* 1T-hafnium disulphide, atomically thin sheet, N = 2 layers: PBE0@PBE theoretical energy band gap 2.71 eV [experimental value: bulk HfS2 (1T layered, P-3m1): band gap 2.0 eV]
* BiSbSeTe2 (C2/m), atomically thin sheet, number of layers: 1: PBE+D3(BJ) theoretical energy band gap 0.73 eV
* InGa2N3 (Cm): rSCAN theoretical energy band gap 1.12 eV
* CoAg2Sn2 (P-6m2), (11-20) facet, film 8.8 angstroms in thickness: DFT (PBE) theoretical energy band gap 0.00 eV
* BiSbS3 (C2/m), atomically thin sheet, N = 2 layers: HSE06@PBE theoretical energy band gap 1.44 eV
* AgAlSSe (Cc): hybrid DFT (HSE06) theoretical energy band gap 2.64 eV
* ordered Hf0.5Ti0.5O2 (P21/m), (010) facet, film 5.5 angstroms in thickness: HSEsol theoretical energy band gap 5.27 eV [experimental value: Hf0.5Ti0.5O2 (orthorhombic, Pbcn): optical gap 3.42 eV (film, as deposited, indirect allowed transition, XPS Hf:Ti 0.48:0.52, optical absorption)]
* Hf2TiGeO8 (P1): DFT (PBE) theoretical energy band gap 3.02 eV
* YSeH (P-6m2), (11-20) facet, film 9.5 angstroms in thickness: DFT (PBEsol) theoretical energy band gap 1.62 eV
* yttrium(III) chloride (C2/m), atomically thin sheet, N = 2 layers: DFT (LDA) theoretical energy band gap 4.58 eV
* rock salt cesium hydride: HSE06@PBE theoretical energy band gap 3.16 eV [experimental value: band gap 4.4 eV (at zero pressure)]
* NbMo (Cmmm), (010) facet, film 11.5 angstroms in thickness: AM05 theoretical energy band gap 0.00 eV